Simulation summary

Formula	Space group	experimental value	Method	Result
NaInSn3	P2/m	-	r2SCAN meta-GGA	formation enthalpy -0.10 eV per atom
Ra2MgMoO6	P-3m1	-	r2SCAN+rVV10	D_calc 7.26 g/cm³; ΔE vs. competing phases 151 meV per atom; cohesive energy 5.54 eV per atom
CsIn3As2Se2	I-4m2	-	r2SCAN+rVV10	V/N 30.5 A^3/atom
M'-type GdTaO4	-	volume 12.61 Å³/atom (diffraction)	r2SCAN meta-GGA	V/N 12.6 A^3/atom
Li2HfN2	P-3m1	-	r2SCAN meta-GGA	V/N 9.9 A^3/atom
K2Mn3F12	R-3m	-	r2SCAN+U	V/N 14.7 A^3/atom
Lu2Os3Ir	P63/mmc	-	r2SCAN meta-GGA	net spin moment 0.00 μB/atom
BaCu2Se2	Pnma	band gap 1.63 eV (diffuse reflectance)	HSE06 hybrid DFT	calculated minimum direct band gap 1.69 eV
PbAuO2Br	Cmcm	-	r2SCANh	formation enthalpy -0.64 eV per atom
R-MnO2	-	-	r2SCAN+U	shear modulus 83 GPa; Young modulus 211 GPa
ThTe2	R-3m	-	HSE06 hybrid DFT	calculated VBM–CBM gap 1.65 eV
LuCu5S4	C2/c	-	r2SCAN meta-GGA	net spin moment 0.00 μB/atom